First-principles data

formula & symmetry & case & functional & remark & result & measured \\
\hline
IrCo & Pm-3m & on the lattice of IrAl & HSE06 & - & density of states within about 0.2 eV of the Fermi level 0.302 states/eV per atom; spin polarisation near the Fermi level -64.13 %; shear modulus (Hill average) 119.1 GPa; Young's modulus (Hill average) 309.8 GPa; elastic constant C11 342.6 GPa; elastic constant C12 217.7 GPa & - \\
AlV₇N₂ & Fm3̄m, cubic & - & HSE06 & - & lowest optical phonon at the zone centre (negative if imaginary) 48.87 cm⁻¹ & - \\
stannite HgCu₂GeS₄ & I4̄2m, tetragonal & biaxially strained by -3% in the (110) plane & PBEsol & - & volume 18.8 Å³ per atom & unstrained HgCu2GeS4 (I-42m): volume 19.84 Å³/atom (diffraction) \\
Ag₂Co₃Rh & Amm2, orthorhombic & - & PBEsol & - & formation energy 0.36 eV per atom & - \\
MgI2 & - & sheet & MS2 & - & hole mass (harmonic mean over directions) 0.686 m_e & - \\
Mo4VN4 & I4/m & - & r2SCAN & - & density 8.729 g/cm³; mean distance to the nearest neighbour 2.096 Å; lattice constant a 6.661 Å; lattice constant c 4.209 Å; mean distance from the V site to its 4 nearest neighbours 2.078 Å & - \\
AlZn₂NS₂ & Cmc2₁, orthorhombic & - & PBEsol & - & hole mass (harmonic mean over directions) 0.539 m_e; shear modulus (Hill average) 48.23 GPa; Young's modulus (Hill average) 125.7 GPa; Poisson's ratio (Hill average) 0.303; longitudinal speed of sound in a polycrystal 6.464 km/s & - \\
Mg8SeTe7 & Fmm2 & -1.5% biaxial strain in the (100) plane & TASK & - & calculated smallest direct gap 4.165 eV & - \\
CuAuPd₆ & P4/mmm, tetragonal & -1.2% uniaxial deformation along [001] & EAM (force field) & - & energy relative to the unstrained cell 0.462 meV/atom; uniaxial stress, positive in tension -0.825 GPa & - \\
CuRhLu₂Ge₄ & Amm2, orthorhombic & - & SevenNet-0 (machine-learned potential) & without LO-TO splitting & highest zone-center phonon frequency 268 cm⁻¹ & - \\
RhNaS₂ & P3̄m1, trigonal & - & LC-ωPBE & - & calculated smallest direct gap 7.246 eV & - \\
CrBiI₆ & C2, monoclinic & - & LDA & - & calculated band gap 0.87 eV & - \\
CuCo₃WTa & R3m, rhombohedral & - & PBEsol & - & density of states within about 0.2 eV of the Fermi level 1.343 states/eV per atom; spin polarisation near the Fermi level 3.16 %; largest spin moment on one atom 0.114 μB & - \\
Ni₅FeAs & P4/mmm, tetragonal & at 7.5 gigapascals & PET-OMat-S (machine-learned potential) & - & volume 11.6 Å³ per atom & - \\
ScInK₂I₆ & R3, rhombohedral & - & HSE06 & - & density 3.630 g/cm³; mean distance to the nearest neighbour 3.081 Å; lattice constant a 8.518 Å; lattice constant c 21.83 Å; mean distance from the Sc site to its 6 nearest neighbours 2.906 Å & - \\
TiZr₂MoN₂ & Amm2, orthorhombic & - & PBEsol & - & volume 13.8 Å³ per atom & - \\
VMn₃Ag₃Se₈ & R3̄m, rhombohedral & - & r2SCAN & - & density of states within about 0.4 eV of the Fermi level 0.371 states/eV per atom; spin polarisation near the Fermi level 91.73 %; shear modulus (Hill average) 16.70 GPa; Young's modulus (Hill average) 45.97 GPa; elastic constant C11 99.02 GPa; elastic constant C12 44.00 GPa & - \\
Pt₆FeCr & P4/mmm, tetragonal & - & v2-sregTM & - & density of states within about 0.2 eV of the Fermi level 1.063 states/eV per atom; spin polarisation near the Fermi level 28.48 %; largest spin moment on one atom 3.354 μB & - \\
Zr6C3N2 & C2/m & - & BEEF-vdW & - & density of states within about 0.4 eV of the Fermi level 0.316 states/eV per atom & - \\
NiRuBi₂O₆ & P4/mmm, tetragonal & - & r2SCAN & - & volume 11.9 Å³ per atom & - \\
CuPt-ordered InAs₀.₅Sb₀.₅ & - & - & r2SCAN & - & density 5.557 g/cm³; mean distance to the nearest neighbour 2.697 Å; lattice constant a 4.481 Å; lattice constant c 21.98 Å; shortest distance from In to another atom 2.647 Å & - \\
ZrBaO₃ & I4/mcm, tetragonal & - & PBEsol & - & lattice constant a 5.899 Å; lattice constant c 8.384 Å; density 6.295 g/cm³; mean distance to the nearest neighbour 2.240 Å; shortest distance from Ba to its first shell of neighbours 2.817 Å; longest distance from Ba to its first shell of neighbours 3.104 Å & ZrBaO3 (cubic, Pm-3m): density 6.26 g/cm³ (theoretical (X-ray) density) \\
Sn₂Fe₃Nb₂ & R3m, rhombohedral & - & HSE06 & - & formation energy 0.31 eV per atom & - \\
CoCd & P6/mmm & spins parallel & MS-PBEl & - & volume 17.7 Å³ per atom & - \\